First-principles data

Compound & Space group & System & Functional & Remark & Result & lab value \\
\hline
Zr$_3$TiO$_8$ (zirconium titanium oxide) & Amm2, #38 & external pressure of 8 GPa & mBJ & - & computed band gap E$_g$ 3.8 eV & - \\
PtNiSi & F-43m & at 10 GPa & PBE & without LO-TO splitting & ω$_{max}$(Γ) 293 cm⁻¹ & - \\
rhombohedral AgBiSe2 & R-3m & - & MACE-MPA-0 (machine-learned potential) & without LO-TO splitting & ω$_{max}$(Γ) 149 cm⁻¹ & - \\
Sr$_2$AsF & P4/mmm, #123 & ε$_{biax}$ = -3% in the (001) plane, all other strains zero & LDA & - & lowest q = 0 optical phonon frequency ν$_{opt}$ (minus sign if imaginary) -33.69 cm⁻¹ & - \\
InGaS$_2$ (indium gallium sulfide) & P$\bar{6}$m2, #187 & - & PBE+D3(BJ) & - & computed band gap E$_g$ 1.0 eV & - \\
InAl$_5$As$_6$ (indium aluminum arsenide) & P3m1, #156 & applied [1$\bar{1}$00]–[11$\bar{2}$0] shear of +2.4% & PBEsol & - & m$_e$* 0.33 m_e & - \\
Cd7HgSe6Te2 & Amm2 & - & Stillinger-Weber (force field) & - & G$_H$ 25.83 GPa; Young's modulus (Voigt–Reuss–Hill average) 66.10 GPa & - \\
AgScSe$_2$ (silver scandium selenide) & I4$_1$/amd, #141 & uniaxially strained by +2% along [110], zero transverse strain & PBE & - & strain energy 2.725 meV atom⁻¹; uniaxial stress (tension positive) 2.078 GPa & - \\
TlLaAsCl & R3m, #160 & - & PBEsol & - & enthalpy of formation -1.3 eV per atom & - \\
TiSi2O6 & C222 & -2% biaxial strain in the (001) plane & r²SCAN0 & - & computed band gap E$_g$ 7.0 eV & - \\
BaPd2P2 & P4/mmm & - & rev-vdW-DF2 & - & DOS within ~0.2 eV of E$_F$ 0.392 states/eV per atom & - \\
intermetallic LaAgPb$_5$ & P4/mmm, #123 & (001)-plane biaxial strain: +0.75% & PBEsol & - & out-of-plane strain ε$_⊥$ for the (001) orientation -1.094 % & - \\
MoSTe & - & sheet, -1% biaxial strain in its plane & PET-OMat-S (machine-learned potential) & - & lowest q = 0 optical phonon frequency ν$_{opt}$ (minus sign if imaginary) 157.4 cm⁻¹ & - \\
Ni6SbTe2 & I4mm & - & PBEsol & - & enthalpy of formation -0.2 eV per atom & - \\
Ge$_3$Si$_3$N$_8$ & C2, #5 & ε$_{biax}$ = +2% in the (010) plane, all other strains zero & PBE & - & computed band gap E$_g$ 2.3 eV & - \\
Ti$_3$VO$_8$ (titanium vanadium oxide) & C2/m, #12 & (100)-plane biaxial strain: +0.75% & PBEsol & doubtful & DOS within ~0.4 eV of E$_F$ 0.286 states/eV per atom; spin polarization around the Fermi energy 84.56 % & - \\
In$_4$AlAs$_5$ (indium aluminum arsenide) & R3m, #160 & - & PBEsol & - & enthalpy of formation -0.2 eV per atom & - \\
KMn$_2$O$_3$ (potassium manganese oxide) & R$\bar{3}$m, #166 & - & r2SCAN & - & maximum local spin moment 4.420 μB & - \\
Li$_3$BaGaTe$_4$ (lithium barium gallium telluride) & P$\bar{4}$3m, #215 & at the lattice parameters of Li$_3$SrGaTe$_4$ & PBEsol & without LO-TO splitting & ω$_{max}$(Γ) 370 cm⁻¹ & - \\
intermetallic Ta$_3$Nb$_3$Pb$_2$ & R32, #155 & - & PBEsol & - & computed band gap E$_g$ 0.0 eV & - \\
KO (potassium oxide) & P$\bar{6}$2m, #189 & - & HSE06@PBE & - & computed band gap E$_g$ 4.0 eV & - \\
gamma-TiCu & P4/nmm & at 1.5 GPa & PET-MAD-S 1.6 (machine-learned potential) & - & average volume per atom 14 Å³ per atom & TiCu (P4/nmm) at ambient pressure: volume = 14.22 Å³/atom (diffraction) \\
Cr$_3$Mn$_3$O$_8$ (chromium manganese oxide) & P$\bar{1}$, #2 & - & PBE+U & - & enthalpy of formation -2.3 eV per atom & - \\
CdPSe$_3$ & - & freestanding sheet, both in-plane lattice constants changed by +4% & r2SCAN & - & lowest q = 0 optical phonon frequency ν$_{opt}$ (minus sign if imaginary) 27.33 cm⁻¹ & - \\